DFT (PBE) gives NbInC2 in P3m1 (ordered P3m1 structure with 25% unlike-atom pairs) (remark: doubtful: it includes the strain energy of another functional's geometry) an energy relative to the P63mc order of 57.09 meV/atom.

r²SCAN+rVV10 gives Mo3NbS8 in Pmm2 a density of states within about 0.4 eV of the Fermi level of 0.222 states/eV per atom.

rSCAN gives FeTh2S5 in C2/c (FM ordering) a largest spin moment on one atom of 3.445 μB.

DFT (PBE) gives ZrTi2Ba3O9 in Amm2 a computed smallest direct gap of 2.575 eV.

HSE06@PBE gives SrNb2O6 in P4/mmm (+1.5% biaxial strain in the (001) plane) a computed band gap of 3.42 eV. Experimentally, unstrained SrNb2O6 (P21/c) has a band gap of 4.18 eV (powder, UV-vis diffuse reflectance absorption edge).

PET-OMAD-S (machine-learned potential) gives BiSbSe3 in C2 a lowest optical phonon at the zone centre (negative if imaginary) of 39.73 cm⁻¹.

WC predicts that L12 FePt3 in Pm-3m (remark: not the ground state) has a volume of 14.5 Å³ per atom. In the lab, it shows a volume of 14.42 Å³/atom (diffraction).

PET-MAD-S 1.6 (machine-learned potential) gives Ti9Nb in P-6m2 (+3% uniaxial strain along [0001]) an energy relative to the unstrained cell of 7.314 meV/atom and a uniaxial stress, positive in tension of 4.344 GPa.